DFT results

| Formula | Space group | Theory | Remark | Result | experimental value |
|---|---|---|---|---|---|
| monoclinic Li$_2$NiO$_3$ | No. 12 | G0W0 with the Bethe-Salpeter equation (from r²SCAN) | estimated for the indirect exciton, with the direct one at 1.75 eV | calculated E$_g$^opt (G0W0+BSE) 1.59 eV | - |
| cubic MgS$_4$Zn$_3$ | No. 215 | G0W0 with the Wannier-Mott model (from r²SCAN) | with the binding by the Wannier-Mott model | calculated E$_g$^opt (G0W0+BSE) 4.00 eV; lowest direct excitonic transition energy from G₀W₀ and the Bethe–Salpeter equation 4.00 eV | Zn0.75Mg0.25S (alloy, P63mc): band gap 3.95 eV (film, 300 K, optical transmission) |
| monoclinic Ag$_2$CdSSe$_3$Si | No. 8 | G0W0 with the Wannier-Mott model (from r²SCAN) | estimated for the indirect exciton, with the direct one at 1.74 eV, and with the binding by the Wannier-Mott model | calculated E$_g$^opt (G0W0+BSE) 1.63 eV | - |
| Y3AlSe6 | Cmc21 | G0W0 with the Wannier-Mott model (from r²SCAN) | with the binding by the Wannier-Mott model | calculated E$_g$^opt (G0W0+BSE) 3.08 eV; lowest direct excitonic transition energy from G₀W₀ and the Bethe–Salpeter equation 3.08 eV | - |
| BaSrO2 | R-3m | G0W0 with the Bethe-Salpeter equation (from r²SCAN) | - | calculated E$_g$^opt (G0W0+BSE) 4.20 eV; lowest direct excitonic transition energy from G₀W₀ and the Bethe–Salpeter equation 4.20 eV; calculated binding energy of the exciton associated with the optical gap 0.43 eV | - |
| rock-salt KCl | Fm-3m | G0W0 with the Bethe-Salpeter equation (from r²SCAN) | - | calculated E$_g$^opt (G0W0+BSE) 7.38 eV; lowest direct excitonic transition energy from G₀W₀ and the Bethe–Salpeter equation 7.38 eV; calculated binding energy of the exciton associated with the optical gap 1.13 eV | band gap 8.5 eV (NaCl type) |
| orthorhombic MgO$_4$SnZn | No. 74 | G0W0 with the Bethe-Salpeter equation (from r²SCAN) | - | calculated E$_g$^opt (G0W0+BSE) 4.36 eV; lowest direct excitonic transition energy from G₀W₀ and the Bethe–Salpeter equation 4.41 eV; calculated binding energy of the exciton associated with the optical gap 0.27 eV | - |
| InPS4 | I-4 | G0W0 with the Bethe-Salpeter equation (from r²SCAN) | estimated for the indirect exciton, with the direct one at 3.80 eV | calculated E$_g$^opt (G0W0+BSE) 3.61 eV | band gap 3.44 eV |